DFT results

niobium pentoxide, neutral O monovacancy (site 1 of 5) in a sheet, 28-atom supercell / PBEsol / VBM depth below vacuum 6.76 eV
CoFe, (010)-oriented film, approximately 12 Å thick, {110} in cubic notation, with molybdenum replacing the outermost iron / PBEsol / ⟨d_NN⟩ 2.405 angstrom / thickness d from the bottommost to the topmost atom 10.29 angstrom / distance from a substituent to the closest unsubstituted atom of the slab 2.422 angstrom
LiP5 (100) surface in Pna21, #33, 15.8 Å thick / PBEsol (remark: doubtful: the cells may differ in a second way, such as a distortion that only some of them made, so their differences needn't come from the stated change) / electron affinity (EA) 3.84 eV
Al4PN3, sheet / revTPSS / electron affinity (EA) 3.06 eV
RuVO4 (100) surface in Cmmm, #65, 9.8 Å thick / PBEsol / surface energy per unit area 1.09 J m⁻²
Al5GaSe4S2, 2D slab / PBE / E_form -0.74 eV per atom
GeSi3 in Fmm2, P substituting for Si (next to 1 Ge and 3 Si), 4.17% P / PBE / unit-cell parameter a 3.895 angstrom / unit cell dimension b 9.532 angstrom / lattice constant c 9.662 angstrom / average bond length at the dopant site (4 nearest neighbors) 2.380 angstrom / ΔV_atom/V_atom -0.326 %
Fe4Co, (100)-oriented film, approximately 11 Å thick, {211} in cubic notation, with manganese replacing the outermost iron / PBEsol / DOS within ~0.2 eV of E_F 0.930 states/eV per atom / spin polarization around the Fermi energy 2.27 % / highest spin moment of any atom 3.146 Bohr magnetons
TaMoCN in P3m1, #156, O-for-N substitution (next to 6 Mo), 25% O doping / r2SCAN / DOS within ~0.4 eV of E_F 0.367 states/eV per atom
cadmium oxide, (110)-oriented film, thickness t ≈ 9 Å / r2SCAN / VBM depth below vacuum 5.89 eV
AlB2-type titanium diboride in P6/mmm, #191 / PBEsol / DOS within ~0.2 eV of E_F 0.126 states/eV per atom
hexagonal cadmium telluride (10-10) surface, 12.1 Å thick / MACE-MPA-0+D3(BJ) (machine-learned potential) / surface energy per unit area 0.30 J m⁻²
SnZn3O4 in Cm, #8 / MACE-MPA-0 (machine-learned potential) / volume per atom 14.0 Å³/atom
Sn4S5Se3 in R3m, #160, Sb-for-Sn substitution (next to 3 S and 3 Se), 25% Sb doping / r2SCAN / calculated energy separation between the highest filled and lowest empty states 0.000 eV
iridium oxide, 2D slab / PBEsol / work function φ 6.30 eV
Ta2O5 in Cmmm, (010) surface, 13.1 Å film / PBE / electron affinity (EA) 4.61 eV [observed: Ta2O5 (phase not stated): electron affinity = 3.3 eV]
LiCa3MgB3N6 in R-3m / r2SCAN / static dielectric constant κ 15.2
HfNi2Si2 (100) surface in I4/mmm, #139, 7.5 Å thick / PBE / ⟨d_NN⟩ 2.359 angstrom / height difference between the highest and lowest nuclei in the film 6.065 angstrom / minimum interatomic distance 2.233 angstrom
SrFe2HfO6 in R3, neutral Sr vacancy, 40-atom cell / BLYP / net magnetic moment of the simulation cell (spin only) 2 Bohr magnetons / highest spin moment of any atom 3.679 Bohr magnetons
YSc2AlN4 (010) surface in Cm, #8, 6.3 Å thick / HSE06 / electron affinity (EA) 1.76 eV
NbPt2Si3 in Pmc21, #26, Ta-for-Nb substitution, 1 in every 4 substituted / PBEsol / DOS within ~0.4 eV of E_F 0.300 states/eV per atom
CsRb3Ba4I12 in Pm, #6 / HSE06@PBE / calculated VBM–CBM gap 4.57 eV
aluminum phosphate (001) surface in P21, #4, 9.0 Å thick / PBE0@PBE / VBM depth below vacuum 9.54 eV
phenacite-type germanium nitride (0001) surface, 7.8 Å thick / PBE / VBM depth below vacuum 5.94 eV
SnSi2Ge3 in P3m1, #156 / MACE-MPA-0 (machine-learned potential) (remark: without LO-TO splitting) / highest-frequency Γ mode without LO–TO splitting 315 1/cm
TiMoAl6 (010) surface in C2/m, #12, 5.7 Å thick / PBE / work function φ 4.39 eV
FeCo2 in P-3m1, #164 / PBEsol (remark: doubtful: it includes the strain energy of another functional's geometry) / E_form 0.07 eV per atom
BN in P-6m2 / r2SCAN+rVV10 / calculated widest gap in the density of states around E_F 4.870 eV / calculated energy separation between the highest filled and lowest empty states 4.870 eV [observed: optical gap = 6.04 eV (deep-UV cryogenic micro-photoluminescence of the exciton)]
cesium hexafluorobismuthate (11-20) surface in R-3, #148, 12.4 Å thick / PBE / surface energy per unit area 0.07 J m⁻²
2H-ScCuO2 in P63/mmc, (11-20) surface, 4.9 Å film / rigid-ion Morse (force field) / surface energy per unit area 1.21 J m⁻²
Ta2Ga3 in P4/m, #83 / PBEsol / volume per atom 15.9 Å³/atom
rock-salt TaC in Fm-3m, (110) surface, 9.4 Å film / PBEsol / work function φ 4.08 eV [observed: TaC (Fm-3m): work function = 4.38 eV]